Calculations on Al2 Hg1 O6 Si1 (P-3m1, no. 164) with PBE+D3(BJ) yield a lattice constant a of 2.951 Å, a lattice constant c of 14.70 Å, a density of 5.674 g/cm³ and a mean distance to the nearest neighbour of 1.847 Å.

With rSCAN, we obtain for Mo1 Se1 Te3 W1 (P3m1, no. 156) a calculated smallest direct gap of 0.717 eV.

With PBE, we obtain for Al1 Ga1 In2 Mg2 O8 (Pm, no. 6) (+3% [001] uniaxial strain, lateral dimensions fixed) a calculated smallest direct gap of 2.120 eV.

With PBE0@PBE, we obtain for S3 Se1 W2 (P3m1, no. 156) (biaxial ε∥ = -2.4%, (0001) plane) a calculated band gap of 1.97 eV.

Calculations on CaPbHf2O6 (Amm2) with mBJ yield a calculated smallest direct gap of 4.428 eV.

With PBE+D3, we obtain for wurtzite CdTe (P63mc) a calculated band gap of 0.71 eV. In the lab, CdTe (P63mc) shows a band gap of 1.47 eV (film, UV-Vis absorption).

With LAK, we obtain for Mo1 Nb3 Si8 (P2/m, no. 10) (at the lattice parameters of W3MoSi8) a density of states within about 0.4 eV of the Fermi level of 0.251 states/eV per atom.

With rVV10, we obtain for a 2D sheet of Al1 Ga2 In3 Se6 (in-plane strain: +4.8%, biaxial) (remark: doubtful) an electron affinity of 5.23 eV.

Calculations on B2 Fe1 Ni1 (Pmc2_1, no. 26) with r2SCAN (remark: doubtful) yield a density of states within about 0.2 eV of the Fermi level of 0.159 states/eV per atom.

Calculations on Mo1 O8 Ta1 V1 (Cm, no. 8) (under 10 GPa pressure) with MACE-MPA-0 (machine-learned potential) yield a volume of 13.0 Å³ per atom.

Calculations on Cs1 Ga1 O6 Re2 (P4/mmm, no. 123) (biaxial ε∥ = -2%, (001) plane) with PBEsol (remark: doubtful) yield a largest spin moment on one atom of 0.217 μB and an energy relative to the unstrained cell of 13.89 meV/atom.

Calculations on MnFePtNi (Cmmm) with r2SCAN yield a net magnetic moment of 1.82 μB per atom.

Calculations on Hg-1223 (HgBa2Ca2Cu3O8) (under uniaxial strain of +2.4% in the [100] direction) with MACE-MPA-0 (machine-learned potential) yield a volume of 15.6 Å³ per atom.

With RPBE, we obtain for B2 NiAl (at the lattice parameters of NiMn) a calculated band gap of 0.00 eV. Experimentally, unstrained NiAl (CsCl structure, Pm-3m) has a band gap of 0 eV (metallic, no gap).

With GW (G0W0@PBEsol), we obtain for C6 Pb1 Si5 (P3m1, no. 156) a calculated smallest direct gap of 1.701 eV.

Calculations on Al1 C2 Hf3 (P6_3/mmc, no. 194) (at the lattice parameters of Ta3AlC2) with PBEsol yield a density of states within about 0.4 eV of the Fermi level of 0.283 states/eV per atom.

With LDA, we obtain for C1 Ge1 Sn4 (Imm2, no. 44) a density of states within about 0.2 eV of the Fermi level of 0.307 states/eV per atom.

Calculations on zinc-blende HfC (F-43m) (at 12 GPa) with MS2 yield a calculated band gap of 0.27 eV.

Calculations on Mo1 Te4 W1 (P-6m2, no. 187) with rev-vdW-DF2 (remark: doubtful) yield a hole mass (harmonic mean over directions) of 0.548 m_e.

Calculations on beta-Si3N4 (P6_3/m, no. 176) (biaxial ε∥ = -0.5%, (0001) plane) with PBE yield a calculated band gap of 4.23 eV. As measured, unstrained Si3N4 (amorphous) has a band gap of 5.0 eV (stoichiometric).

With PBEsol, we obtain for In5Al3N8 (C2/m) (+0.5% biaxial strain in the (010) plane) a volume of 11.1 Å³ per atom.

Calculations on Ti2NbVSi4 (Pmmm) (+3% biaxial strain in the (001) plane) with PBE yield a calculated band gap of 0.00 eV.

Calculations on Al1 Li2 Ti1 (Fm-3m, no. 225) with PBEsol yield an elastic constant C44 of 77.02 GPa, a Poisson's ratio (Hill average) of 0.185, a longitudinal speed of sound in a polycrystal of 7.092 km/s, a transverse speed of sound in a polycrystal of 4.410 km/s and an elastic Debye temperature of 593.9 K.

Calculations on Cl6 Cs3 Sc1 (Fm-3m, no. 225) (at the lattice parameters of Rb3ScCl6) with r2SCAN (remark: doubtful) yield a hole mass (harmonic mean over directions) of 3.303 m_e.